## CdMg5S6 [P3m1, no. 156]
PBEsol results
elastic constant C33: 95.14 GPa
elastic constant C44: 15.66 GPa
Poisson's ratio (Hill average): 0.361
longitudinal speed of sound in a polycrystal: 5.673 km/s
transverse speed of sound in a polycrystal: 2.645 km/s
elastic Debye temperature: 312.2 K

## InGa2Al2P5 [C2221, no. 20]
GFN1-xTB (tight binding) results
volume: 22.6 Å³/atom

## TaMo3Se3Te5 [P3m1, no. 156]
rev-vdW-DF2 results
density of states within about 0.4 eV of the Fermi level: 0.298 states/eV per atom

## Mg5Ag6Pb [Immm]
PBEsol results
density of states within about 0.4 eV of the Fermi level: 0.271 states/eV per atom

## SrAg2Si2 [I4/mmm, no. 139], biaxial ε∥ = -1%, (001) plane
PBEsol results
volume: 19.3 Å³/atom
observed: unstrained SrAg2Si2 (I4/mmm): volume = 20.11 Å³/atom (diffraction)

## Zr6SnBi2 [P-62m, no. 189]
r2SCAN results
formation energy: -0.47 eV/atom

## YCuSTe [R-3m, no. 166]
r2SCAN+rVV10 results
electron effective mass: 0.66 m_e

## VTe2 [R3m], at 0.5 GPa
LDA results
remark: doubtful: differences from other cells or methods may come from unequal k-meshes, smearings or other settings
density of states within about 0.2 eV of the Fermi level: 0.799 states/eV per atom
spin polarisation near the Fermi level: -22.23 %
largest spin moment on one atom: 0.556 μB

## Hf3Zr2VN6 [P3m1, no. 156]
LDA results
calculated band gap: 0.00 eV

## Ag2SiS3 [P21/c], +3% uniaxial strain along [010]
PBEsol results
electron effective mass: 0.23 m_e

## NbW3SSe7 [P3m1, no. 156], under an applied pressure of 4.5 GPa
optB88-vdW results
density of states within about 0.4 eV of the Fermi level: 0.223 states/eV per atom

## GdCuSTe [R-3m], +1% uniaxial strain along [0001]
HSE06 results
magnetic moment: 1.75 μB/atom

## Xe [P63/mmc, no. 194], under an applied pressure of 2 GPa
r2SCAN+D3(BJ) results
volume: 46.9 Å³/atom

## Mg2Y2Rh4SnSi3 [C2/m, no. 12], P-1 atomic arrangement with 46% mixed pairs
vdW-DF2 results
density of states within about 0.4 eV of the Fermi level: 0.469 states/eV per atom

## Nb2Co2Al [Immm, no. 71]
LDA results
density of states within about 0.2 eV of the Fermi level: 1.021 states/eV per atom

## TiTaIrCo5 [Pmm2, no. 25]
r2SCAN results
volume: 12.0 Å³/atom